TaSi3CGe3 [Pmm2] was studied in GFN1-xTB (tight binding), where its lowest q = 0 optical phonon frequency ν_opt (minus sign if imaginary) equals 32.18 cm^-1.

Within LDA, Sb₃GaN₂As₂ [Cmm2] is found to have a density of electronic states g(E) within roughly 0.2 eV on either side of the Fermi level of 0.272 states/eV per atom.

BaSrCa2O2Se2 [P3m1] was studied in r2SCAN, where its formation energy from the elements equals -2.52 eV per atom.

GaMnGe [P4/nmm] was studied in LDA, where its density of electronic states g(E) within roughly 0.2 eV on either side of the Fermi level equals 0.760 states/eV per atom, its spin polarization near the Fermi level equals -23.32 % and its highest spin magnetic moment among all atomic sites equals 2.015 μB. Experimentally, it has an ordered moment of 1.66 μB (Cu2Sb type, for Mn, M(I) site).

Within PBEsol, Ru₂TiSb [P4/mmm] (remark: without LO-TO splitting) is found to have a highest phonon wavenumber at q = 0 (without LO–TO splitting) of 235 cm^-1.

Within PBEsol, magnesium aluminum oxide spinel (under biaxial strain of -3% in the (110) plane) is found to have an elastic strain energy of 22.05 meV per atom and a direction-averaged in-plane stress σ_ip (positive for tension) of -12.22 GPa.

GaIn₂Na₃O₆ [C2/m] (cell parameters taken from Ag₃In₂GaO₆) was studied in HSE06, where its theoretical bandgap energy equals 2.29 eV.

Within mBEEF, NaHf2N3 [P-3m1] is found to have a theoretical min. direct gap of 3.097 eV.

velikite (SnHgCu₂S₄) (under uniaxial strain of -1.6% in the [100] direction) was studied in TPSSh, where its theoretical bandgap energy equals 0.42 eV. As measured, unstrained SnHgCu2S4 (I-42m) has a band gap of 0.9 eV (powder, diffuse reflectance).

BaBi2O6 [P-31m] was studied in PET-OMAD-S (machine-learned potential), where its G_VRH equals 25.85 GPa, its Hill Young's modulus E_H equals 69.04 GPa, its elastic tensor component C11 equals 144.5 GPa, its elastic tensor component C12 equals 81.02 GPa, its elastic tensor component C13 equals 42.35 GPa and its elastic tensor component C33 equals 71.27 GPa.

BaK₂S₂ [I4/mmm] was studied in rSCAN, where its theoretical bandgap energy equals 2.32 eV.

Within vdW-DF-C09, LaYPtPd [F-43m] is found to have a theoretical bandgap energy of 0.00 eV.

AgTi₆Ge [P6̄m2] was studied in PBEsol (remark: doubtful), where its phonon-limited basal-plane resistivity at 300 K equals 89.81 uOhm cm, its c-axis ρ_e-ph at 300 K equals 169.6 uOhm cm, its electron-phonon coupling constant λ equals 0.371 and its mean free path of electrons at 300 K equals 2.097 nm.

Within SCAN, zinc-blende beryllium telluride ([110], [001] shear strain component = +3.38%) is found to have an elastic strain energy of 4.227 meV per atom and a shear stress τ of 1.780 GPa.

Within HSE06, BSi2As [I-42d] (+0.75% biaxial strain in the (001) plane) is found to have a theoretical min. direct gap of 0.642 eV, an elastic strain energy of 1.323 meV per atom and a direction-averaged in-plane stress σ_ip (positive for tension) of 1.759 GPa.

Within r2SCAN, SrCuAlSi2 [I-4m2] is found to have a density of electronic states g(E) within roughly 0.2 eV on either side of the Fermi level of 0.207 states/eV per atom.